DFT results

* inverse perovskite Nd3InN: DFT-r2SCAN mean phonon frequency (Nd) 102 cm-1, mean phonon frequency (In) 92 cm-1, mean phonon frequency (N) 360 cm-1
* Ca4AsNSe (space group I4mm): DFT-r2SCAN mean phonon frequency (Ca) 178 cm-1, mean phonon frequency (As) 125 cm-1, mean phonon frequency (N) 419 cm-1, mean phonon frequency (Se) 104 cm-1
* CrP$_2$S$_7$ (space group C2): r2SCAN+rVV10 mean phonon frequency (Cr) 205 cm-1, mean phonon frequency (P) 370 cm-1, mean phonon frequency (S) 239 cm-1
* Sc$_2$GeO$_5$ (space group C2/c): DFT-r2SCAN mean phonon frequency (Sc) 291 cm-1, mean phonon frequency (Ge) 299 cm-1, mean phonon frequency (O) 459 cm-1
* Sn2SiS4 (space group P21/c): r2SCAN+rVV10 mean phonon frequency (Sn) 82 cm-1, mean phonon frequency (Si) 387 cm-1, mean phonon frequency (S) 235 cm-1
* FeS (space group Cmme): r2SCAN+rVV10 mean phonon frequency 231 cm-1, Debye temperature of the mean phonon frequency 443 K, widest phonon gap 68 cm-1, zero point energy 42.9 meV/atom, isochoric specific heat at 298 K 0.504 J/(g K) [experiment: FeS (tetragonal anti-PbO type, P4/nmm): Debye temperature = 257 K (single crystal, calorimetric, relaxation calorimetry)]
* rock-salt calcium monoselenide (space group Fm$\bar{3}$m): r2SCAN+rVV10 mean phonon frequency (Ca) 179 cm-1, mean phonon frequency (Se) 131 cm-1
* silver gold sulfide Ag$_3$AuS$_2$ (space group I4$_1$32): DFT-r2SCAN mean phonon frequency (Ag) 73 cm-1, mean phonon frequency (Au) 71 cm-1, mean phonon frequency (S) 217 cm-1
* Au$_2$NiGeO$_4$ (space group P2/m): r2SCAN+U mean phonon frequency (Ni) 241 cm-1, mean phonon frequency (Au) 105 cm-1, mean phonon frequency (Ge) 267 cm-1, mean phonon frequency (O) 485 cm-1
* ferroelectric lithium metaniobate: DFT-r2SCAN mean phonon frequency (Li) 331 cm-1, mean phonon frequency (Nb) 250 cm-1, mean phonon frequency (O) 431 cm-1
* CoPd2 (space group Immm): DFT-r2SCAN mean phonon frequency (Co) 165 cm-1, mean phonon frequency (Pd) 151 cm-1
* CuAlSiSe4 (space group I-4): DFT-r2SCAN mean phonon frequency (Cu) 117 cm-1, mean phonon frequency (Al) 308 cm-1, mean phonon frequency (Si) 360 cm-1, mean phonon frequency (Se) 154 cm-1
* rubidium palladium aluminum fluoride RbPdAlF$_6$ (space group Pnma): DFT-r2SCAN mean phonon frequency (Rb) 61 cm-1, mean phonon frequency (Pd) 161 cm-1, mean phonon frequency (Al) 464 cm-1, mean phonon frequency (F) 308 cm-1
* lithium erbium tungsten oxide LiErW$_2$O$_8$ (space group P2/c): DFT-r2SCAN mean phonon frequency (Li) 290 cm-1, mean phonon frequency (Er) 125 cm-1, mean phonon frequency (W) 197 cm-1, mean phonon frequency (O) 474 cm-1
* CsTbCdSe3 (space group Cmcm): r2SCAN+rVV10 mean phonon frequency (Cs) 55 cm-1, mean phonon frequency (Tb) 96 cm-1, mean phonon frequency (Cd) 110 cm-1, mean phonon frequency (Se) 135 cm-1
* KLiHfF6 (space group P-31c): DFT-r2SCAN mean phonon frequency (K) 124 cm-1, mean phonon frequency (Li) 335 cm-1, mean phonon frequency (Hf) 152 cm-1, mean phonon frequency (F) 281 cm-1
* orthorhombic NH4F·NH3 (space group Pca2_1, orthorhombic): r2SCAN+rVV10 mean phonon frequency (N) 544 cm-1, mean phonon frequency (H) 1715 cm-1, mean phonon frequency (F) 197 cm-1
* pseudowollastonite-type barium metagermanate (space group C2/c): DFT-r2SCAN mean phonon frequency (Ba) 101 cm-1, mean phonon frequency (Ge) 293 cm-1, mean phonon frequency (O) 420 cm-1
* titanium azide trichloride (space group P$\bar{1}$): r2SCAN+rVV10 mean phonon frequency (Ti) 273 cm-1, mean phonon frequency (N) 648 cm-1, mean phonon frequency (Cl) 180 cm-1
* black sodalite (Al$_3$Na$_4$Si$_3$O$_{12}$): DFT-r2SCAN mean phonon frequency 455 cm-1, Debye temperature of the mean phonon frequency 874 K, widest phonon gap 194 cm-1, zero point energy 84.7 meV/atom, isochoric specific heat at 298 K 0.827 J/(g K)
* strontium tin iridium oxide Sr$_2$SnIrO$_6$ (space group P2$_1$/c): DFT-r2SCAN mean phonon frequency (Sr) 138 cm-1, mean phonon frequency (Sn) 214 cm-1, mean phonon frequency (Ir) 190 cm-1, mean phonon frequency (O) 397 cm-1
* GaAgTeSe (space group Cc): r2SCAN+rVV10 mean phonon frequency (Ag) 77 cm-1, mean phonon frequency (Ga) 167 cm-1, mean phonon frequency (Te) 114 cm-1, mean phonon frequency (Se) 152 cm-1
* potassium bismuth hafnium selenide K$_3$Bi$_3$HfSe$_8$ (space group R$\bar{3}$m): r2SCAN+rVV10 mean phonon frequency (K) 116 cm-1, mean phonon frequency (Bi) 76 cm-1, mean phonon frequency (Hf) 96 cm-1, mean phonon frequency (Se) 128 cm-1
* HAsTeO$_5$ (space group P2$_1$/c): r2SCAN+rVV10 mean phonon frequency (H) 1561 cm-1, mean phonon frequency (As) 318 cm-1, mean phonon frequency (Te) 176 cm-1, mean phonon frequency (O) 445 cm-1
* C$_5$H$_5$BF$_4$KNO (space group Pbcm): r2SCAN+rVV10 mean phonon frequency (F) 330 cm-1
* yttrium chromium sulfide Y$_3$CrS$_6$ (space group Pnnm): DFT-r2SCAN mean phonon frequency (Y) 147 cm-1, mean phonon frequency (Cr) 222 cm-1, mean phonon frequency (S) 247 cm-1
* calcium lutetium oxide CaLu$_2$O$_4$ (space group Cmcm): DFT-r2SCAN mean phonon frequency (Ca) 211 cm-1, mean phonon frequency (Lu) 140 cm-1, mean phonon frequency (O) 399 cm-1
* Heusler GaVRu$_2$: DFT-r2SCAN mean phonon frequency (Ru) 193 cm-1, mean phonon frequency (V) 222 cm-1, mean phonon frequency (Ga) 202 cm-1
* CoSrAs$_2$O$_7$ (space group P2$_1$/c): r2SCAN+U mean phonon frequency (Sr) 126 cm-1, mean phonon frequency (Co) 200 cm-1, mean phonon frequency (As) 327 cm-1, mean phonon frequency (O) 461 cm-1
* cubic perovskite EuLiH$_3$: DFT-r2SCAN mean phonon frequency (Li) 416 cm-1, mean phonon frequency (Eu) 84 cm-1, mean phonon frequency (H) 827 cm-1
* strontium erbium sulfide SrEr$_2$S$_4$ (space group Pnma): DFT-r2SCAN mean phonon frequency (Sr) 109 cm-1, mean phonon frequency (Er) 107 cm-1, mean phonon frequency (S) 230 cm-1
* Sn$_2$Ca$_6$NF (space group Fm$\bar{3}$m): DFT-r2SCAN mean phonon frequency (Ca) 175 cm-1, mean phonon frequency (Sn) 94 cm-1, mean phonon frequency (N) 415 cm-1, mean phonon frequency (F) 197 cm-1